HSE06 hybrid DFT run on LiCuGa2O4 (space group #187) finished: ΔH_f = -1.65 eV per atom
r2SCAN+D3(BJ) run on AlAsS3Se (space group #1) (remark: doubtful: it includes the strain energy of another functional's geometry) finished: ΔH_f = -0.54 eV per atom
PBEsol+D3 run on Rb3Ag3Sb2 (space group R-3m) (remark: doubtful: it includes the strain energy of another functional's geometry) finished: ΔH_f = -0.23 eV per atom
GGA-PBEsol run on TiWNi2Zn2 (space group #164) finished: ΔH_f = -0.17 eV per atom
LAK run on CsLiCdTeSe (space group #20) (remark: doubtful: the cell isn't fully relaxed) finished: ΔH_f = -1.13 eV per atom
r2SCAN meta-GGA run on W3Al (space group #223) finished: ΔH_f = -0.08 eV per atom
HSE06 hybrid DFT run on ZrIrCuIn (space group #216) finished: ΔH_f = -0.54 eV per atom
MACE-MPA-0 (machine-learned potential) run on FeCo4Al3 (space group #123) finished: ΔH_f = -0.46 eV per atom
GGA-PBEsol run on HfTi2Mo (space group #71) finished: ΔH_f = -0.07 eV per atom
GGA-PBEsol run on Y5ScWO12 (space group P1) finished: ΔH_f = -3.41 eV per atom
DFT-LDA run on Ag2HgSnS4 (space group #121) finished: ΔH_f = -0.31 eV per atom
r2SCAN+rVV10 run on CoPt2NiSi2 (space group #160) finished: ΔH_f = -0.47 eV per atom
HSE06 hybrid DFT run on AuBiOSe (space group #67) finished: ΔH_f = -0.56 eV per atom
rVV10 run on MoGaOCl4 (space group #5) finished: ΔH_f = -1.30 eV per atom
HSE06 hybrid DFT run on Pt2Al (space group #36) finished: ΔH_f = -0.82 eV per atom; vs measured: Pt2Al (Pmma): formation enthalpy -264 kJ/mol (quoted from the de Boer 1988 and Pretorius 1991 compilations)
HSE06 hybrid DFT run on Sr2CN2F2 (space group #164) finished: ΔH_f = -2.25 eV per atom
MACE-MPA-0 (machine-learned potential) run on Pb2CdSSe2 (space group I4mm) finished: ΔH_f = -0.52 eV per atom
r2SCAN meta-GGA run on Pb2TiSe2S2 (space group #42) finished: ΔH_f = -0.92 eV per atom
GGA-PBEsol run on In3AlP3As (space group #8) finished: ΔH_f = -0.28 eV per atom
r2SCAN+SOC run on AgSbSn (space group #38) finished: ΔH_f = 0.16 eV per atom
optB88-vdW run on InGa2Si (space group Pmmm) (remark: doubtful: it includes the strain energy of another functional's geometry) finished: ΔH_f = 0.25 eV per atom
GGA-PBEsol run on ordered Al0.75In0.25P (space group #8) finished: ΔH_f = -0.47 eV per atom
r2SCAN+D3(BJ)+SOC run on In4GaAs2Sb3 (space group #160) (remark: doubtful: it includes the strain energy of another functional's geometry) finished: ΔH_f = -0.25 eV per atom
AM05 run on Zr2RuIn (space group #123) finished: ΔH_f = -0.44 eV per atom